Ag5 Hf1 [P-62m] by DFT (PBEsol) -> room-temperature resistivity 20 μΩ-cm
ordered AlP0.2As0.8 [R3m] by DFT (PBEsol) (remark: without LO-TO splitting) -> highest phonon wavenumber at q = 0 (without LO–TO splitting) 434 cm-1
As2 Ca1 Cs2 Zn1 [P-4m2] by DFT (PBEsol) -> cell volume per atom 31 Å³ per atom
ordered Mg0.75Cd0.25O [Imm2] by DFT (PBEsol) -> bulk modulus B0 125 GPa
Mo1 Te6 V2 [C2/m], -0.75% [010] uniaxial strain by r²SCAN+D3(BJ) (remark: doubtful) -> mean density of states in a window of roughly ±0.2 eV centred on EF 0.342 states/eV per atom
Hf2 Sn1 [I4/mmm] by DFT (PBEsol) -> room-temperature resistivity 39 μΩ-cm
4H-zinc sulfide, +0.5% [0001] uniaxial strain by BEEF-vdW -> cell volume per atom 21 Å³ per atom [expt.: unstrained ZnS (4-layer polytype, P63mc): volume 19.81 Å³/atom (diffraction)]
TaSi5C6 [P3m1] by HSE06 hybrid DFT -> mean density of states in a window of roughly ±0.4 eV centred on EF 0.129 states/eV per atom
delafossite CuInO2 [R-3m], +1% uniaxial strain along [0001] by LDA+U -> computed electronic band gap 0.4 eV
C1 Hf2 N3 Ti2 [Imm2] by DFT (PBEsol) -> E_form -1.7 eV per atom
Hg3ZnSe2STe [Cm] by DFT (PBEsol) -> shear sound speed (polycrystalline) 1.466 km/s, ΘD (elastic) 162.8 K
Ba2SSe [P4/mmm] by HSE06 hybrid DFT -> computed Eg (direct) 2.984 eV
Cu3GeS4 [I-42m], on the lattice of Ag3GeS4 by rev-vdW-DF2 -> mean density of states in a window of roughly ±0.2 eV centred on EF 0.792 states/eV per atom
Al1 B1 Ga4 N6 [R3], +2% uniaxial deformation along [0001], cell otherwise fixed by DD-r²SCANH -> computed electronic band gap 4.4 eV
RhSn2 [I4/mcm], +3% biaxial strain in the (110) plane by MS-B86bl -> cell volume per atom 20 Å³ per atom [expt.: unstrained RhSn2 (I4/mcm): volume 19.25 Å³/atom (diffraction)]
Cl4 Rb1 S1 Ta1 [C2] by rVV10 -> lowest Γ-point phonon frequency excluding acoustic modes (imaginary reported as negative) 54.76 cm-1
Cu1 Ge1 S4 Tl1 [I-4], keeping the CuInGeS4 lattice by HSE06 hybrid DFT -> computed Eg (direct) 1.609 eV
Föppl-structure lithium peroxide by r2SCAN meta-GGA -> average κL at 300 K 7.817 W/m-K, κL perpendicular to c at 300 K 8.399 W/m-K, κL along the c axis at 300 K 6.654 W/m-K, isotopically pure lattice thermal conductivity κ_pure at 300 K, averaged over x, y and z 7.902 W/m-K
Ir1 Li1 Pb1 Zr1 [F-43m] by vdW-DF-C09 -> computed Eg (direct) 1.674 eV
Mg1 Rh4 Ti1 Zn2 [P4/mmm] by PET-OMat-S (machine-learned potential) -> elastic stiffness constant C44 87.84 GPa, Voigt-Reuss-Hill Poisson ratio ν_VRH 0.303, longitudinal acoustic velocity (polycrystalline average) 5.360 km/s, shear sound speed (polycrystalline) 2.848 km/s, ΘD (elastic) 390.5 K
As1 Br2 Cl4 Cs2 Na1 [I4/mmm] by HSE06 hybrid DFT -> cell volume per atom 32 Å³ per atom
LiThNS [R-3m] by optB88-vdW -> cell volume per atom 18 Å³ per atom
Ag2 La1 Y1 [Fm-3m] by PET-OMat-S (machine-learned potential) -> lowest Γ-point phonon frequency excluding acoustic modes (imaginary reported as negative) 59.25 cm-1
Ag2 Cl6 Sn1 [R-3] by r2SCAN meta-GGA -> E_form -0.9 eV per atom